First-principles data

1T-HfTe2 | BEEF-vdW | atomic volume: 32.4 Å^3/atom
half-Heusler MnNiSb (space group F-43m) | PBE+U | atomic volume: 18.4 Å^3/atom; vs measured: volume 17.23 Å³/atom (diffraction)
AlN (space group F-43m) | revPBE | atomic volume: 10.8 Å^3/atom; vs measured: AlN (P63mc): volume 10.43 Å³/atom (diffraction)
ZrS3 (space group P2_1/m, #11) | vdW-DF-cx | atomic volume: 20.4 Å^3/atom